First-principles data

β-Mo2Bi2O9 | r2SCAN+D4 (remark: the highest polar mode's) | long-wavelength transverse optical (TO) phonon frequency 923 cm^-1
Rb2AgVS4 [Fddd] | r2SCANh | lattice parameter a 5.833 Å | unit cell dimension b 13.480 Å | unit-cell parameter c 23.277 Å [measured: a = 5.82, b = 13.359, c = 23.184 Å (diffraction, on the paper's own axes)]
antigorite m = 17 (Mg48Si34O147H62) | r2SCANh | lattice parameter a 7.262 Å | unit cell dimension b 9.218 Å | unit-cell parameter c 43.315 Å | angle between the a and c axes 91.34 °
rock-salt BaO [Fm-3m] | LAK | C33 127 GPa | C44 35.9 GPa | C66 35.9 GPa [measured: C44 = 34 GPa (NaCl structure)]
chalcopyrite FeCuS2 | r2SCAN meta-GGA (remark: without LO-TO splitting) | highest Γ-point phonon frequency 361 cm^-1
CdTl4I6 [P4/mnc] | r2SCAN meta-GGA | lattice parameter a 9.288 Å | unit-cell parameter c 9.836 Å [measured: a = 9.229, c = 9.605 Å (293 K, diffraction)]
Tl3PS4 [Pnma], r2SCAN+rVV10 optimized structure | G0W0 from r2SCAN | calculated energy band gap 3.12 eV [measured: band gap = 2.0 eV (from S K emission and absorption edges, error 0.2 eV, X-ray emission and absorption)]
Mn2Mo3O8 [P63mc] | HSE06+D3 (remark: D3 may have made this false) | volume 11.2 Å³/atom [measured: volume = 11.50 Å³/atom (diffraction)]
HgGdCsSe3 [Cmcm] | RPBE | formation energy -1.17 eV per atom
rock-salt YbSe [Fm-3m] | OFR2 | C33 160 GPa | C44 32.5 GPa | C66 32.5 GPa
EuCdGeSe4 [Ama2] | r2SCAN+D3 | volume 26.8 Å³/atom
GaVNi2 [Fm-3m] | rVV10 | magnetic moment 0.00 μ_B/atom
GaTi2 [P63/mmc] | revTPSS | Ti spin magnetic moment m_s 0.00 μB
Cs2Ba3P4O14 [P212121] | PBE0 | volume 18.0 Å³/atom [measured: volume = 17.60 Å³/atom (296 K, diffraction)]
rock-salt SrO [Fm-3m] | PBE0 | lattice parameter a 5.153 Å [measured: a = 5.16 Å (rocksalt, 298 K)]
GdB6 [Pm-3m] | r2SCAN+rVV10 | volume 9.8 Å³/atom [measured: volume = 9.93 Å³/atom (diffraction)]